Calculated properties

1. alpha-SnS (Pnma), (010) surface, 6.0 Å film: PBE EA 4.26 eV [measured: SnS (Pnma): electron affinity 3.65 eV (single crystal, 300 K, XPS and IPES)]
2. wolframite indium tantalate (P2/c), (010) face, 11.6 Å thick film: PW91 EA 4.18 eV
3. In2GaAlO6 (R-3), (11-20) face, 10.5 Å thick film: HSE06@PBE EA 4.87 eV
4. wurtzite AlN (P63mc), (10-10) surface, 10.9 Å film: HSE06@PBE EA 2.69 eV [measured: AlN (wurtzite, P63mc): electron affinity 1.9 eV (298 K)]
5. In5P4As (Imm2), (100) surface, 8.5 Å film: PBE EA 4.03 eV
6. zinc blende ZnS, (110) face, 9.5 Å thick film: PBEsol EA 3.62 eV [measured: electron affinity 3.8 eV ((110) face, photoemission ionisation energy minus band gap)]
7. SnSi3S4Se4, free-standing 2D crystal: PBE (remark: doubtful) EA 5.77 eV
8. Mo3S4Se2, S-site Cl (site 3 of 4) in a sheet, substitution level 1/12: r2SCAN+D3(BJ) (remark: doubtful) EA 4.05 eV
9. WSSe (Pm), free-standing 2D crystal, layer count 4: PBE (remark: doubtful) EA 3.71 eV
10. Ga5P2As2Sb (R3m), (11-20) surface, 8.1 Å film: PBE EA 3.95 eV
11. WMo3S8 (Cm), free-standing 2D crystal, layer count 1: r2SCAN+rVV10 EA 4.29 eV
12. 2H-SiC (P63mc), (10-10) surface, 5.3 Å film, hydrogen-capped: HSE06@PBE EA 1.24 eV
13. HfSnS4 (Imma), (110) surface, 10.4 Å film: PBE EA 5.17 eV
14. ZnO (F-43m), (110) surface, 6.4 Å film: TPSS EA 4.39 eV [measured: ZnO (wurtzite, P63mc): electron affinity 4.35 eV]
15. MgCd3Se2Te2 (P3m1), (11-20) surface, 4.5 Å film: PBE EA 3.45 eV
16. GeSiO4 (Cmmm), (100) face, 15.3 Å thick film: r2SCAN EA 4.67 eV
17. InAlPAs (R3m), (11-20) face, 8.1 Å thick film: PBE+D3(BJ) EA 3.88 eV
18. InGaS2 (R3m), sheet, 1 layer: r2SCAN+D3(BJ) (remark: doubtful) EA 4.35 eV
19. rutile vanadium dioxide (P4_2/mnm), (001) face, 4.2 Å thick film: r2SCAN EA 4.98 eV
20. KLiAu2S2 (Amm2), (010) face, 5.9 Å thick film: PBEsol (remark: doubtful: the cells may differ in a second way, such as a distortion that only some of them made, so their differences needn't come from the stated change) EA 2.79 eV
21. platinum disulfide, neutral S vacancy defect in a sheet, +2% in-plane biaxial strain, 36-atom supercell: PBE (remark: doubtful) EA 4.91 eV
22. SiSn (R-3m), (11-20) face, 6.4 Å thick hydrogen-passivated film: PBE EA 3.61 eV
23. BeSnP2, (110)-oriented film, roughly 10 angstroms thick, using the ordered phase's crystallographic axes, outermost phosphorus atoms replaced by arsenic: PBE+D3 EA 4.60 eV
24. Ge2Sb2Se5, free-standing 2D crystal: rev-vdW-DF2 EA 4.71 eV
25. strontium fluoride, (111)-oriented film, thickness ~10 Å, Cl replacing the outermost F atoms: HSE06 EA 2.81 eV
26. Janus SnSSe (P3m1), sheet, 2 layers: r2SCAN+D3(BJ) (remark: doubtful) EA 5.56 eV
27. antifluorite lithium selenide, (111) face, 6.9 Å thick film: PBEsol+D3(BJ) EA 0.93 eV
28. AlBN2, free-standing 2D crystal: PBEsol EA 1.98 eV
29. CuBiOTe (P4/nmm), (100) face, 8.0 Å thick film: PBE+D3(BJ) EA 3.60 eV
30. InAlAsSb (P3m1), (11-20) surface, 10.8 Å film: r2SCAN EA 3.98 eV
31. CdHgSe2 (P3m1), (11-20) face, 8.7 Å thick film: revPBE EA 4.14 eV
32. KNO3 (R3m), (11-20) surface, 11.0 Å film: PBE0@PBE EA 1.96 eV